Computed values

Calculations on In4TeSe2S [Cm] with r2SCAN+D3(BJ) yield an enthalpy of formation of -0.61 eV per atom. With GGA-PBEsol, we obtain for PdNi3(110) [Pmmm] (6.2 Å film) a mean nearest-neighbour distance of 2.441 angstrom, a distance between the top and bottom atomic planes of the slab of 4.317 angstrom and a minimum interatomic distance of 2.397 angstrom. With GGA-PBEsol, we obtain for a slab cut parallel to the (001) plane of InI (about 12 Å thick, with Au for the outermost In) a calculated lowest direct bandgap of 1.207 eV. In the lab, SnS (Pnma) shows a volume of 24.31 Å³/atom (diffraction). Calculations on SnS [Pnma] with PET-OMat-S (machine-learned potential) yield a V/N of 25.7 A^3/atom. Calculations on Sc5AlN6 [C2/m] with PW91 (remark: doubtful: it includes the strain energy of another functional's geometry) yield an enthalpy of formation of -1.80 eV per atom. Calculations on hafnium on the scandium site (HfSc) (site 3 of 4) in YSc4InN6 [Cm] (1 in 8) with LDA (remark: doubtful: it includes the strain energy of another functional's geometry) yield a substitution energy of -0.33 eV. With GGA-PBE, we obtain for Ta2AsP(010) [Imm2] (6.8 Å film) an electronic DOS in a window of about ±0.2 eV centered on the Fermi energy of 0.503 states/eV per atom. With RPBE, we obtain for ZrTiCS [R3m] (remark: doubtful: it includes the strain energy of another functional's geometry) an enthalpy of formation of -1.17 eV per atom. With PET-OMAD-S+D3(BJ) (machine-learned potential), we obtain for Ir2SbAsS2 [P21] an enthalpy of formation of -0.64 eV per atom. Calculations on GaAl5Sb4As2 [Pm] with r²SCAN yield a ρ of 4.300 g/cm3, a mean nearest-neighbour distance of 2.536 angstrom, an a of 5.997 angstrom, a unit-cell edge length b of 4.248 angstrom, a cell parameter along the c axis of 12.76 angstrom and a lattice angle β of the conventional cell of 90.02 deg. With WC, we obtain for the (010) surface of GeSiN2O [Cm] (8.9 Å film) a VBM depth below vacuum of 6.57 eV. Calculations on BaHfS3(11-20) [P3m1] (6.7 Å film) with PET-OMat-S (machine-learned potential) yield a γ_surf of -0.06 J/m². With GGA-PBE, we obtain for Pb3HgSeTe3 [Amm2] (remark: doubtful: it includes the strain energy of another functional's geometry) an enthalpy of formation of -0.36 eV per atom. Calculations on WMoSTe3 [P3m1] with rev-vdW-DF2 yield an a of 3.436 angstrom and a cell parameter along the c axis of 13.67 angstrom. Calculations on HfZrNbN3 [Imm2] with PET-OMAD-S (machine-learned potential) yield an enthalpy of formation of -1.71 eV per atom. As measured, SiO2 (quartz, P3121) has a mean surface energy of 0.78 J/m² (powder). With LDA, we obtain for the (0001) surface of α-quartz SiO2 [P3221] (9.1 Å film) (remark: doubtful: it includes the strain energy of another functional's geometry) a γ_surf of 2.48 J/m². With r2SCAN+rVV10, we obtain for a 2D sheet of TaSn3Se8 [C2/m] (2 layers) an E_vac − EF of 5.61 eV. With HSEsol, we obtain for spinel MgRh2O4 a calculated band gap of 3.07 eV. With GGA-PBEsol, we obtain for ScAl2GaO6 [Cm] a ρ of 4.438 g/cm3, a mean nearest-neighbour distance of 1.886 angstrom, an a of 10.86 angstrom, a unit-cell edge length b of 2.957 angstrom, a cell parameter along the c axis of 6.405 angstrom and a lattice angle β of the conventional cell of 105.8 deg. With GGA-PBE, we obtain for MnP-type NiSi an electronic DOS in a window of about ±0.2 eV centered on the Fermi energy of 0.261 states/eV per atom. With GGA-PBEsol, we obtain for InN(11-20) (9.0 Å film) (remark: doubtful: it includes the strain energy of another functional's geometry) a γ_surf of 1.40 J/m². With r²SCAN, we obtain for sulfur on the arsenic site (SAs) (next to 3 Al and 1 In) in In3Al2P2As3 [Cm] (16.7% S) an a of 13.85 angstrom, a unit-cell edge length b of 4.121 angstrom, a cell parameter along the c axis of 10.04 angstrom, an average of the 4 shortest interatomic distances from the doping site of 2.534 angstrom and a ΔV_atom/V_atom of -0.016 %. With GGA-PBE, we obtain for Hf2Zr3TiC2N4 [Amm2] a V/N of 11.9 A^3/atom. With GGA-PBEsol, we obtain for Sb substituting for Ni in NiO [R-3m] (1 in 14) a substitution energy of 1.43 eV. Calculations on iodine on the selenium site (ISe) in MoTaS3Se [P3m1] (1 in 4) with PBE+D3(BJ) yield a substitution energy of 0.69 eV. Calculations on InGaAs2(11-20) [P3m1] (6.2 Å film) with GGA-PBEsol yield a conduction band minimum below the vacuum level of 4.45 eV. With PBE+D3(BJ), we obtain for RbO [Immm] a hole eff. mass (directional harmonic avg.) of 2.695 m_e. Calculations on Sc2AlN3(010) [C2/c] (4.6 Å film) with GGA-PBEsol yield a γ_surf of 3.03 J/m². With GGA-PBE, we obtain for FePtSb [P-62m] an electronic DOS in a window of about ±0.4 eV centered on the Fermi energy of 1.089 states/eV per atom, a spin polarisation of the electronic states near the Fermi level of -59.15 % and a highest spin magnetic moment among all atomic sites of 2.646 Bohr magnetons. Calculations on a sheet of MnP2GeSe6 with GGA-PBEsol yield a calculated width of the largest electronic gap close to EF of 0.497 eV and a calculated E_LUMO − E_HOMO of 0.497 eV. Calculations on Al2NP(11-20) [P3m1] (5.2 Å film) with HSE yield a conduction band minimum below the vacuum level of 3.50 eV. Calculations on Mn2CdSi [P4/mmm] with GGA-PBEsol yield a V/N of 13.4 A^3/atom.